First-principles data

r2SCAN0 predicts that a W atom occupying a Nb lattice site (W_Nb) in La3NbO7 (C2221) (1-in-4 replacement) has a calculated largest gap near EF of 2.774 eV, a calculated energy gap between occupied and unoccupied states of 2.623 eV, a net spin magnetic moment per cell of 1 Bohr magnetons and a maximum atom-resolved spin moment of 0.528 Bohr magnetons. When undoped La3NbO7 (phase not stated) is measured, the band gap is 3.9 eV (powder).
LDA predicts that a K atom occupying a Ca lattice site (K_Ca) (site 1 of 2) in tricalcium divanadate (Ca3V2O8) (C2/m) (16.7% K doping) has a calculated largest gap near EF of 3.280 eV and a calculated energy gap between occupied and unoccupied states of 0.000 eV. In experiments on undoped Ca3V2O8 (R3c), the optical gap is 3.5 eV (fundamental absorption boundary, optical absorption).
HSE06+D3(BJ) gives a Te atom occupying an I lattice site (Te_I) in ZrVI6 (P-31m) (1-in-18 replacement) (remark: not the ground state) a calculated largest gap near EF of 1.070 eV, a calculated energy gap between occupied and unoccupied states of 1.070 eV, a net spin magnetic moment per cell of 8 Bohr magnetons and a maximum atom-resolved spin moment of 2.590 Bohr magnetons.
PBEsol predicts that a Mg atom occupying a Bi lattice site (Mg_Bi) in Li2YBiTe4 (P2/m) (1-in-4 replacement) has a calculated largest gap near EF of 1.335 eV and a calculated energy gap between occupied and unoccupied states of 0.000 eV.
LDA gives a neutral interstitial H atom (H_i) in dicesium sodium yttrium hexachloride (Cs2NaYCl6) (Fm-3m) (supercell of 30 atoms) a calculated largest gap near EF of 2.172 eV and a calculated energy gap between occupied and unoccupied states of 2.172 eV.
HSE06 predicts that a neutral Br monovacancy (V_Br) in CuGaBr4 (I-4) (supercell of 30 atoms) has a calculated largest gap near EF of 1.629 eV, a calculated energy gap between occupied and unoccupied states of 1.629 eV, a net spin magnetic moment per cell of 1 Bohr magnetons and a maximum atom-resolved spin moment of 0.291 Bohr magnetons.
PBEsol gives Ta substituting for Ag in chalcopyrite AgAlS2 (I-42d) (1 in 10) a calculated largest gap near EF of 1.462 eV and a calculated energy gap between occupied and unoccupied states of 0.000 eV. In the lab, undoped AgAlS2 (chalcopyrite, I-42d) shows a band gap of 3.13 eV.
HSE06 gives neutral interstitial Ba (Ba_i) in K2BaThS4 (P2/m) (supercell of 32 atoms) (remark: doubtful: a hybrid seldom loses a moment, so this one has probably kept a false state from its start) a calculated largest gap near EF of 3.026 eV, a calculated energy gap between occupied and unoccupied states of 0.000 eV, a net spin magnetic moment per cell of 0.000 Bohr magnetons and a maximum atom-resolved spin moment of 0.000 Bohr magnetons.
HSE12s gives Sb substituting for Lu in fergusonite LuNbO4 (25% Sb) a calculated largest gap near EF of 3.528 eV and a calculated energy gap between occupied and unoccupied states of 3.528 eV.
r2SCAN gives a Nb atom occupying an Al lattice site (Nb_Al) (site 3 of 3) in aluminium tetraoxycarbide (Al4CO4) (Cmc21) (4.17% Nb doping) a calculated largest gap near EF of 2.178 eV and a calculated energy gap between occupied and unoccupied states of 1.147 eV.
HSE06 gives NaLiSn2Br6 (R3) a calculated largest gap near EF of 3.014 eV and a calculated energy gap between occupied and unoccupied states of 3.014 eV.
MS-PBEl gives RbTlC2O6 (R-3) (remark: doubtful) a calculated largest gap near EF of 2.148 eV.
GFN1-xTB (tight binding) gives B4P2AsSb (Pmm2) a calculated largest gap near EF of 1.139 eV and a calculated energy gap between occupied and unoccupied states of 1.139 eV.
r2SCANh gives In2Ga3P5 (C2) a calculated largest gap near EF of 2.218 eV and a calculated energy gap between occupied and unoccupied states of 2.218 eV. In the lab, Ga0.6In0.4P (alloy, F-43m) shows a band gap of 1.85 eV (approximate, 30-35 nm film made by In ion implantation into GaP(111) and annealing).
HLE16 predicts that B3 beryllium monosulfide has a calculated largest gap near EF of 4.622 eV and a calculated energy gap between occupied and unoccupied states of 4.622 eV. Measurements on BeS (F-43m) find a band gap of 5.5 eV.
r2SCAN predicts that an In atom occupying a Ga lattice site (In_Ga) (site 2 of 3) in Ga7AlAs8 (Fmm2) (1-in-14 replacement) has a calculated largest gap near EF of 1.054 eV and a calculated energy gap between occupied and unoccupied states of 1.054 eV.
HSE06 predicts that a neutral Se monovacancy (V_Se) (next to 1 Be) in BeCdHg6Se8 (P-42m) (supercell of 32 atoms) has a calculated largest gap near EF of 1.202 eV and a calculated energy gap between occupied and unoccupied states of 1.202 eV.
r2SCAN0 predicts that a Se atom occupying a Te lattice site (Se_Te) (site 5 of 7) in Cd5Zn2Te7 (R3m) (1-in-21 replacement) has a calculated largest gap near EF of 2.483 eV and a calculated energy gap between occupied and unoccupied states of 2.483 eV.
HSE06 predicts that a neutral As vacancy (next to 2 Al and 2 In) in In3AlAs2Sb2 (P1) (32-atom cell) has a calculated largest gap near EF of 0.250 eV and a calculated energy gap between occupied and unoccupied states of 0.000 eV.
r2SCANh predicts that a neutral interstitial Li atom (Li_i) in PbVAsO6 (P312) (supercell of 27 atoms) (remark: doubtful) has a calculated largest gap near EF of 0.441 eV and a calculated energy gap between occupied and unoccupied states of 0.000 eV.
HSE06 gives Hf2FePtSb2 (I-42d) a calculated largest gap near EF of 1.677 eV and a calculated energy gap between occupied and unoccupied states of 1.677 eV.
LDA gives neutral antisite Al on the In sublattice (Al_In) (site 1 of 2) in Sc4In2AlN7 (Imm2) (supercell of 28 atoms) a calculated largest gap near EF of 1.139 eV and a calculated energy gap between occupied and unoccupied states of 1.139 eV.
HSE06 gives a neutral Sn-on-Te antisite (site 4 of 4) in SnGe3Te4 (Pm) (32-atom cell) a calculated largest gap near EF of 0.301 eV and a calculated energy gap between occupied and unoccupied states of 0.000 eV.
GW (G₀W₀@r2SCAN) predicts that a neutral F monovacancy (V_F) in CsClF2 (Pnnm) (supercell of 32 atoms) (remark: doubtful) has a calculated largest gap near EF of 5.777 eV.
DD-RSH-CAM predicts that ThTa2O7 (C2/m) has a calculated largest gap near EF of 5.366 eV and a calculated energy gap between occupied and unoccupied states of 5.366 eV.
HSE06 gives Se substituting for S (site 1 of 3) in Y3CuSnS7 (P63) (1 in 14) a calculated largest gap near EF of 2.600 eV and a calculated energy gap between occupied and unoccupied states of 2.600 eV.
r2SCAN gives an Al atom occupying a Zn lattice site (Al_Zn) (site 1 of 3) in MgZnO2 (P3m1) (11.1% Al doping) a calculated largest gap near EF of 2.009 eV and a calculated energy gap between occupied and unoccupied states of 0.000 eV. Experimentally, MgZnO2 (alloy, P63mc) has a band gap of 4.5 eV (film).
r2SCAN gives a neutral Al monovacancy (V_Al) (site 1 of 5) in InGa2Al5As8 (Cm) (supercell of 32 atoms) a calculated largest gap near EF of 1.110 eV and a calculated energy gap between occupied and unoccupied states of 0.000 eV.
rMS-RPBEl predicts that ZnIn2SnO6 (R3) has a calculated largest gap near EF of 1.510 eV and a calculated energy gap between occupied and unoccupied states of 1.510 eV.
HSE06 gives a Mg atom occupying a Zn lattice site (Mg_Zn) in chalcopyrite zinc tin diarsenide (1-in-8 replacement) a calculated largest gap near EF of 0.720 eV and a calculated energy gap between occupied and unoccupied states of 0.720 eV. As measured, undoped ZnSnAs2 (I-42d) has a band gap of 0.7 eV (polycrystal, thermal gap from Arrhenius slope of high-temperature conductivity).
HSE06 gives a neutral Se monovacancy (V_Se) (4-fold site) in Ca2SnSe4 (Cmmm) (supercell of 28 atoms) (remark: doubtful) a calculated largest gap near EF of 0.907 eV.
HSE06 predicts that double perovskite strontium aluminum niobate has a calculated largest gap near EF of 4.610 eV and a calculated energy gap between occupied and unoccupied states of 4.610 eV.